When a tungsten dopant on a manganese site (WMn) in orthorhombic MnAl6 (1 out of 4) is calculated with GGA-PBEsol, the D(E) averaged from about 0.4 eV below to about 0.4 eV above EF is 0.388 states/eV per atom.
When Hf5 S8 Se2 [#12] is calculated with DFT-LDA (remark: doubtful), the me* is 0.56 m0.
When Ge4 In1 Ni3 Y2 [#115] is calculated with HSE06 hybrid DFT, the atomic volume is 17.1 Å³ per atom.
When a sheet of ZrVSnSe6 [Cm] (1 layer) is calculated with r2SCAN+D3(BJ), the cleavage energy is 0.36 J/m^2.
When the Ag2 Ge1 In2 O6(010) surface [#12] (9.5 Å slab) is calculated with mBEEF (remark: doubtful: it includes the strain energy of another functional's geometry), the surface energy per unit area is 0.99 J/m^2.
We ran TPSS on Bi2 Cs3 K2 Li1 [#166] and found that its ΔHf is -0.42 eV atom⁻¹.
We ran r2SCAN meta-GGA on a vanadium dopant on a silicon site in 3C-SiC [#216] (1 out of 27) and found that its ΔE_sub is 2.18 eV.
When a neutral arsenic vacancy (VAs) (next to 2 B and 2 Ga) in As6 B1 Ga4 In1 [#115] (24-atom cell, μi = μi(pure element)) is calculated with PET-OMat-S (machine-learned potential), the formation energy is 2.91 eV.
We ran r2SCAN-L on a neutral H interstitial in Mg2TaPd9 [P4/mmm] (24-atom cell) and found that its D(E) averaged from about 0.4 eV below to about 0.4 eV above EF is 0.628 states/eV per atom.
When an isolated sheet of B2 C8 Cu1 N8 [#12] (2-layer slab) is calculated with HSEsol, the largest atomic spin magnetic moment is 0.798 μB.
When the (010) surface of CdHg2SeTe2 [Cmc21] (3.9 Å film) is calculated with HSE06 hybrid DFT, the E_vac − E_VBM is 5.65 eV.
We ran HSE06 hybrid DFT on a neutral H interstitial in Cs2ThBr5I [I4mm] (36-atom cell) and found that its theoretical max. energy gap near EF is 4.212 eV, its theoretical energy separation between the highest filled and lowest empty states is 4.212 eV and its net spin magnetisation per cell is 1 μB.
When As2 Mo2 P1 [#8] is calculated with PET-OMat-S (machine-learned potential), the ΔHf is -0.34 eV atom⁻¹.
When Au3 Er2 Ru1 Sn2 [#115] is calculated with GGA-PBEsol, the theoretical energy band gap is 0.00 eV.
We ran HSE06 hybrid DFT on Co1 Cu2 Ni1 [#187] (remark: doubtful: the cells may be in different spin or electronic states, so their differences needn't come from the stated change) and found that its D(E) averaged from about 0.2 eV below to about 0.2 eV above EF is 0.314 states/eV per atom, its spin polarization near EF is -31.61 % and its largest atomic spin magnetic moment is 2.056 μB.
When Pt2Ni4Al5Ga [Imm2] (middle pair) is calculated with PET-MAD-S 1.6 (machine-learned potential), the defect pairing energy (negative when pairing is favourable) is 0.159 eV.
When the Fe4 Zn3(001) surface [#139] (10.0 Å slab) is calculated with HSE06 hybrid DFT (remark: doubtful), the E_vac − EF is 4.09 eV.
We ran WC on P3 Sr1 [#12] and found that its theoretical energy band gap is 0.00 eV.
When the Co1 O6 Se1 Sr1(11-20) surface [#149] (9.7 Å slab) is calculated with HSE06 hybrid DFT, the largest atomic spin magnetic moment is 2.014 μB.
We ran r2SCAN meta-GGA on Bi2 Ca1 Sn2 [#166] and found that its D(E) averaged from about 0.2 eV below to about 0.2 eV above EF is 0.067 states/eV per atom.
When a calcium dopant on a zinc site (CaZn) in wurtzite ZnSe (1 out of 24) is calculated with revPBE0, the theoretical max. energy gap near EF is 3.056 eV and the theoretical energy separation between the highest filled and lowest empty states is 3.056 eV. As measured, ZnSe (P63mc) has a band gap of 2.87 eV (at 15 K, by transmission spectroscopy, on a single crystal).
We ran HSEsol on N7 Ti2 Zr5 [#139] and found that its D(E) averaged from about 0.4 eV below to about 0.4 eV above EF is 0.308 states/eV per atom, its GH is 180.8 GPa, its VRH Young's modulus is 448.5 GPa, its elastic stiffness c11 is 521.4 GPa, its elastic stiffness c12 is 225.9 GPa and its elastic stiffness c13 is 124.4 GPa.
When Br1 Cl3 Fr1 K2 Rb1 [#6] is calculated with GGA-PBEsol, the transverse elastic wave velocity in the polycrystal is 1.540 km s⁻¹ and the Debye temperature (elastic) is 154.8 K.
We ran r2SCAN meta-GGA on the C1 Sc1 Se1 Y1(11-20) surface [#160] (8.9 Å slab) and found that its E_vac − E_VBM is 3.88 eV.